Calculated properties

formula, space group, case, theory, formation energy from the elements [eV per atom], lab value
Zr2WO6, C2/m, -, r²SCAN+U+rVV10, -3.02, -
Na2ZnSnO4, P2/m, -, r²SCAN+rVV10, -1.88, -
NiIrSi2, Pmc21, -, r2SCAN meta-GGA, -0.61, -
L21 Ni2TiGa, -, -, r2SCAN meta-GGA, -0.55, "formation enthalpy = -170 kJ/mol (298 K, direct reaction calorimetry)"
Ba4Sn3O10, I4/mmm, NM calculation, r2SCAN meta-GGA, -2.53, -
Hf3MnCo8, R3m, -, r2SCAN meta-GGA, -0.27, -
Ti2Nb2C3, R-3m, -, r2SCAN meta-GGA, -0.73, -
Ti5SiSb2, I4/mcm, -, GGA-PBEsol, -0.71, -
CaCu2SnSe4, I-4, -, r2SCAN meta-GGA, -0.73, -
beta′-AgZn, Pm-3m, -, r2SCAN meta-GGA, -0.03, "formation enthalpy = -6.27 kJ/mol (β-brass (B2), 298 K)"
Zr2MoPd, P4/mmm, -, r²SCAN+rVV10, -0.41, -
Ru5Ir7, Cm, -, r2SCAN meta-GGA, -0.03, -
Y5AuTe4, I4/m, -, r²SCAN+rVV10, -1.46, -
AgGaSnTe4, I-4, -, r²SCAN+rVV10, -0.25, -
PtZnGa, P42/mmc, -, MS2, -0.45, -
IrIn16Ga15Sb32, Imm2, -, r²SCAN+rVV10, -0.16, -